KNaSSe2 [P2_1, monoclinic] was studied in r2SCAN+rVV10, where its mass per unit volume equals 3.24 g/cc, its ΔE vs. competing phases equals 23 meV per atom and its cohesive energy Ec equals 2.98 eV/atom.
Within Boltzmann equation in PET-MAD (on a structure that the potential relaxed and DFT didn't), AgRu2Sb3Ti3 [Imm2, orthorhombic] (temperature: 300) is found to have a direction-averaged lattice thermal conductivity at 300 K from the phonon BTE with a machine-learning interatomic potential of 7.10 W/m-K, a κL along the highest-κL direction (BTE, MLIP, 300 K) of 8.20 W/m-K, a lowest directional lattice thermal conductivity at 300 K from the Boltzmann transport equation with a machine-learning interatomic potential of 6.30 W/m-K, a highest-to-lowest directional ratio of lattice thermal conductivity κl at 300 K obtained by solving the BTE with a machine learning potential (MLP) of 1.31, a mean phonon thermal conductivity κph at 300 K for isotopically pure material (Boltzmann transport, machine-learned force field) of 7.20 W/m-K and a MLIP-predicted mean relative line width of the phonon modes at 300 K from the Peierls-Boltzmann equation of 0.8 %.
Within r²SCAN, LiZn4P3 [R-3m] is found to have a mass per unit volume of 4.32 g/cc, a ΔE vs. competing phases of 31 meV per atom and a cohesive energy Ec of 2.59 eV/atom.
Lu2BiO2 [I4/mmm] was studied in r2SCAN+rVV10, where its minimum plasma energy over polarizations equals 0.31 eV, its solar absorptance αs (flat surface) equals 45 %, its negative of the ratio of the real to the imaginary part of the permittivity at 633 nm equals 0.00, its 633 nm reflectivity equals 65 %, its visible light transmittance of a film 10 nm thick equals 95 % and its ΔR between polarizations at 633 nm equals 63 points.
BiCsF4 [P2_1, monoclinic] was studied in HSE06+D3, where its calculated minimum vertical gap between the valence and conduction bands equals 6.41 eV and its mass per unit volume equals 5.76 g/cc.
Within GGA-PBEsol, Pb2SrTl [P4/mmm, tetragonal] is found to have a calculated VBM–CBM gap of 0.0 eV.
Within r2SCAN, averaged at 300 K, Sr2GeO4 [P21/c] is found to have an average hole effective mass of 11.83 m_e.
LaGaSb2 [C2221] was studied in PBEsol with the coupling to phonons, where its electronic specific heat coefficient γ equals 3.78 mJ/(mol K²).
H2Si2Te [P2_1/m, monoclinic] was studied in HSE, where its calculated minimum vertical gap between the valence and conduction bands equals 2.12 eV.
Within r²SCAN, Al6Au2Pt [I4/mmm, tetragonal] is found to have a magnetization M of 0.0 Bohr magnetons per atom.
When Zr (P6/mmm) is measured, the density is 6.59 g/cm³ (ω). When Zr (P63/mmc) is measured, the cohesive energy is 609 kJ/mol (atomisation enthalpy). Within r²SCAN, omega-Zr [P6/mmm] is found to have a mass per unit volume of 6.54 g/cc, a ΔE vs. competing phases of 0 meV per atom, a cohesive energy Ec of 5.68 eV/atom and a DOS at the Fermi level of 0.88 per eV per atom.
Within HSE, As2BaLi2 [I4/mmm, tetragonal] is found to have a calculated VBM–CBM gap of 0.6 eV.
Sr6PdPt [Fm-3m] (wavelength: 633, thickness: 10) was studied in PBE, for the best-conducting or the mean polarisation, where its lowest plasmon energy for the most conductive or the average polarisation equals 4.68 eV.
In the lab, BiBrS (Pnma) shows a volume of 26.00 Å³/atom (diffraction). Within r2SCAN+rVV10, BiBrS [Pnma, orthorhombic] is found to have a volume per atom of 29 A^3/atom.
LuTiN2 [R-3m] was studied in r²SCAN, where its magnetization M equals 0.0 Bohr magnetons per atom.
InGeBr3 [R3c] was studied in HSE, where its calculated VBM–CBM gap equals 1.7 eV.